First-principles data

We ran r2SCAN+D4 on LaNiC2 (space group Amm2, no. 38) and found that its longitudinal speed of sound is 6.20 km/s, its transverse speed of sound is 3.56 km/s and its Debye temperature is 487 K. Experimentally, LaNiC2 (Amm2) has a Debye temperature of 445 K (orthorhombic Amm2, calorimetric, low-temperature specific heat).
When chalcopyrite AgInSe2 is calculated with r2SCANh, the calculated least direct gap is 0.97 eV. Experimentally, it has a band gap of 1.24 eV (chalcopyrite, direct).